Computed values

crystal & symmetry & case & method & remark & calculated E_gap [eV] & experiment \\
\hline
GaAl2Sb3 & P3m1 & - & GW (G0W0@PBE) & - & 1.0 & - \\
PbZrNAs & No. 156 & P = 1 GPa & DFT-PBE & - & 0.0 & - \\
MnFe2 & No. 65 & +1.5% (001) biaxial strain, out-of-plane dimension fixed & DFT-PBE & - & 0.0 & - \\
NiAl7 & No. 65 & -1% uniaxial deformation along [100] & DFT-PBE & - & 0.0 & - \\
vacancy-ordered double perovskite Cs2TeCl6 & - & (001) in-plane biaxial strain of +2% & GW (G0W0@PBE) & - & 4.2 & unstrained Cs2TeCl6 (Fm-3m): optical gap = 3.15 eV (powder, 300 K, UV-vis absorption) \\
CoAl2O4 & Fd-3m & -2.4% uniaxial strain along [110] & DFT (LDA) & - & 0.4 & CoAl2O4 (Fd-3m): band gap = 3.9 eV (powder, nanostructure, diffuse reflectance) \\
ordered Sb2S1.5Se1.5 & No. 11 & (001) in-plane biaxial strain of -1% & DFT-HSE06 & - & 1.4 & Sb2S1.5Se1.5 (alloy, Pnma): band gap = 1.33 eV (nanostructure, optical absorption) \\
KInH2O2 & No. 6 & - & DFT-PBEsol & doubtful: the gap is so narrow that the bands may be crossed or inverted & 0.0 & - \\